First-principles data

DFT (PBE) predicts that Lu1 Nb1 O8 Si2 [I-4m2, no. 119] (ε_biax = +3% in the (001) plane) has a V/N of 11.6 Å^3/atom.

PBE+D3(BJ) predicts that Mo1 Pt1 S4 [P-3m1, no. 164] (ε_[0001] = -1%, uniaxial) has an a-axis lattice constant of 3.242 Å, a cell length c of 22.90 Å, a crystal density of 6.682 g/cm³, a ⟨d_NN⟩ of 2.420 Å, a shortest bond length from Pt to its first coordination sphere of 2.405 Å and a d_max from Pt to its first coordination shell of 2.448 Å.

HSE06@PBE gives Mo1 O9 W2 [P-3m1, no. 164] (ε_[0001] = -1.5%, uniaxial) a theoretical lowest direct band-gap energy E_dir of 2.154 eV.

DFT (PBE) predicts that Sr2CrVO6 [P4/mmm] (P4/mmm order with 67% unlike pairs) has a total magnetic moment per atom of 0.22 μB per atom.

PET-MAD-S 1.6 (machine-learned potential) gives PbFCl [P63/mmc] (-0.5% uniaxial strain along [0001]) an elastic strain energy of 0.057 meV/atom and a uniaxial stress (tension positive) of -0.175 GPa.

WC predicts that a freestanding sheet of S3 Sb2 has a conduction band minimum below the vacuum level of 5.18 eV.

HSE06@PBE predicts that Ca2 La1 O6 Ru1 [R-3, no. 148] has a total magnetic moment per atom of 0.30 μB per atom.

DFT (PBEsol) predicts that O6 Ru2 Sn1 Sr1 [Fm-3m, no. 225] has a DOS near E_F (about ±0.2 eV) of 0.551 states/eV per atom, a spin polarisation of the electronic states near the Fermi level of 10.22 % and a largest local spin magnetic moment μ_spin of 1.029 Bohr magnetons.

DFT (PBEsol) gives Ti6CN5 [C2/m] a DOS near E_F (about ±0.4 eV) of 0.359 states/eV per atom.

PET-OMat-S (machine-learned potential) gives cubic perovskite TlCaF3 (remark: without LO-TO splitting) a highest-frequency Γ mode without LO–TO splitting of 384 1/cm.

WC predicts that beta1-Cu3Al [Fm-3m] has a DOS near E_F (about ±0.2 eV) of 0.272 states/eV per atom and a mean Fermi velocity ⟨v_F⟩ of 11.75 10⁵ m/s.

MACE-MPA-0 (machine-learned potential) gives Fe1 La2 S6 Sn1 [Fm-3m, no. 225] a V/N of 21.8 Å^3/atom.

In experiments on Cu1 O2 Sc1 (P63/mmc), the volume is 12.78 Å³/atom (11 K, diffraction). DFT-LDA gives Cu1 O2 Sc1 [P4/mmm, no. 123] a V/N of 9.9 Å^3/atom.

CHGNet 0.3.0 (machine-learned potential) gives C1 N1 Nb1 Zr1 [P4/mmm, no. 123] (remark: without LO-TO splitting) a highest-frequency Γ mode without LO–TO splitting of 422 1/cm.

PET-OMAD-S (machine-learned potential) gives B2 In1 N3 [Cm, no. 8] a V/N of 10.6 Å^3/atom.

Measurements on Co (Fm-3m) find a saturation moment per atom of 1.7 μB (fcc, approximate value). optB88-vdW gives Co [Fm-3m] a total magnetic moment per atom of 1.60 μB per atom.